Calculated properties

La₂RuAlO₆ (space group #148) by r2SCAN → magnetic moment 0.10 μ_B/atom
Ru₃Ir₂Co₅ (space group #156) by r2SCAN → magnetic moment 1.00 μ_B/atom
Mn₂CoIn (space group #216), under biaxial strain of +2.4% in the (001) plane, other dimensions fixed by PBEsol (remark: doubtful) → magnetic moment 0.44 μ_B/atom [measured: unstrained Mn2CoIn (F-43m): saturation moment per atom 0.475 μB (polycrystal, 5 K, SQUID)]
CaFeO₂ (space group #123) by TPSS → magnetic moment 0.77 μ_B/atom
IrNi5 (space group C2/m), +0.8% uniaxial strain along [001] by r2SCAN → magnetic moment 0.78 μ_B/atom
Cs₃RbIr₂Cl₂Br₁₀ (space group #25), at p = 2 GPa by r2SCAN → magnetic moment 0.11 μ_B/atom
Pb₂FeSbO₆ (space group #225) by r2SCAN (remark: not the ground state) → magnetic moment 0.50 μ_B/atom
Zr2FeIn (space group P4/mmm) by HSE06 → magnetic moment 0.19 μ_B/atom